Simulation summary

ordered Hg0.25Mg0.75Se0.5Te0.5 (R3m) | MACE-MPA-0 (machine-learned potential) | bulk modulus: 38 GPa
ordered GaP0.875Sb0.125 (I-42m), +0.8% biaxial strain in the (001) plane | DFT (PBEsol) | volume: 21 Å³ per atom
Hg2Mg2S3Te (Cm) | hybrid DFT (HSE06) | calculated smallest direct gap: 1.115 eV | median energy of the optical transitions: 5.797 eV
C10H4Cl4N2O2 (C2/c), at 3 GPa | r2SCAN+D3(BJ) (remark: without LO-TO splitting) | highest zone-center phonon frequency: 3216 cm⁻¹
In3Se4 (R-3m) | rev-vdW-DF2 | density of states within about 0.2 eV of the Fermi level: 0.175 states/eV per atom
NiAgPd3Al (P-6m2) | TASK | calculated band gap: 0.0 eV
C28H14Cl2N4 (P-1), +1.5% biaxial strain in the (001) plane | rev-vdW-DF2 | volume: 11 Å³ per atom [measured: unstrained C28H14Cl2N4 (P-1): volume 11.19 Å³/atom (274 K, diffraction)]
Ga6NP4As (P3m1) | BEEF-vdW | elastic constant C44: 42.19 GPa | Poisson's ratio (Hill average): 0.275 | Vickers hardness (empirical estimate): 6.044 GPa | longitudinal speed of sound in a polycrystal: 5.439 km/s | transverse speed of sound in a polycrystal: 3.029 km/s | elastic Debye temperature: 369.8 K
ordered W0.5Mo0.5S0.5Te1.25Se0.25 (Cm), -1.5% biaxial strain in the (001) plane | CHGNet 0.3.0+D3(BJ) (machine-learned potential) | volume: 22 Å³ per atom
Hf2FeIr3 (Cmmm), +1.5% uniaxial strain along [001], other dimensions held | DFT (PBEsol) | net magnetic moment: 0.3 μB per atom
Ag3AsS4 (I-42m) | DFT (r2SCAN) | lattice constant a: 5.719 Å | lattice constant c: 11.09 Å | density: 4.822 g/cm³ | mean distance to the nearest neighbour: 2.331 Å
BePbN2 (I-42d) | RPA@r2SCAN | formation energy: 0.1 eV per atom
Ga2Al3O8 (C2/m), -0.5% uniaxial strain along [100] | DFT (r2SCAN) | longest distance from Al to its first shell of neighbours: 1.955 Å | mean transverse strain: 0.162 %
BaSBr (C2/m) | DFT (PBEsol) | mean electron effective mass: 0.65 electron masses
C8H12O4 (P-1), at 4 GPa | rVV10 (remark: doubtful) | hole mass (harmonic mean over directions): 2.147 m_e
AgSc4AlSe8 (P-42m), +1.2% uniaxial strain along [100] | DD-r2SCANH (remark: doubtful: the step to a band edge, which was taken from another method's bands, may not hold here) | calculated band gap: 2.9 eV
K2RuF6 (P-3m1) | CHGNet 0.3.0 (machine-learned potential) | shear modulus (Hill average): 6.49 GPa | Young's modulus (Hill average): 17.56 GPa | elastic constant C11: 40.28 GPa | elastic constant C12: 17.25 GPa | elastic constant C13: 12.34 GPa | elastic constant C33: 23.63 GPa
Bi3S4 (R-3m) | vdW-DF3-opt2 | density of states within about 0.2 eV of the Fermi level: 0.354 states/eV per atom
MgCu3 (Pmmn) | WC | calculated band gap: 0.0 eV
C4S6 (P21/c) | PBEsol+D3(BJ) | hole mass (harmonic mean over directions): 1.847 m_e
Ni7AlGe2 (I4/mmm), +0.75% biaxial strain in the (001) plane | MS0 | density of states within about 0.2 eV of the Fermi level: 0.505 states/eV per atom
HfGa2 (Cmcm) | DFT (r2SCAN) | density: 9.948 g/cm³ | mean distance to the nearest neighbour: 2.718 Å | lattice constant a: 3.989 Å | lattice constant b: 14.09 Å | lattice constant c: 3.777 Å | mean distance from the Ga site to its first shell of neighbours: 2.801 Å
Au3Cu7 (C2/m), -1.2% uniaxial strain along [100] | DFT (PBEsol) | volume: 13 Å³ per atom
Sc3Hf2ZrIr6 (Cmmm) | DFT (r2SCAN) | formation energy: -1.0 eV per atom
SnSi6C7 (Imm2) | GW (G0W0 from PBEsol) | calculated band gap: 1.5 eV
Cs2NaScCl6 double perovskite (Fm-3m), -2% biaxial strain in the (001) plane | hybrid DFT (HSE06) | calculated band gap: 5.5 eV
manganese aluminum (MnAl) (Pm-3m) | PBEsol+SOC | density of states within about 0.2 eV of the Fermi level: 1.054 states/eV per atom | largest spin moment on one atom: 1.849 μB | largest orbital moment on one atom, in size: 0.037 μB [measured: MnAl (τ, P4/mmm): ordered moment 1.94 μB (for Mn)]
ThCuPO (P4/nmm), +2% biaxial strain in the (110) plane, other dimensions held | GAM | calculated band gap: 0.0 eV
Mn2AlAu (P4/mmm) | DFT (PBEsol) (remark: doubtful) | magnetocrystalline anisotropy (positive for an easy axis): 0.179 meV/atom | magnetocrystalline anisotropy per volume (positive for an easy axis): 2.067 MJ/m³
W2Co3Ag3 (Amm2) | MS1 | density of states within about 0.2 eV of the Fermi level: 0.962 states/eV per atom
Sm3InO (Pm-3m) | BEEF-vdW | volume: 26 Å³ per atom
Hg2MgTe3 (P-3m1) | HISS | density of states within about 0.2 eV of the Fermi level: 0.390 states/eV per atom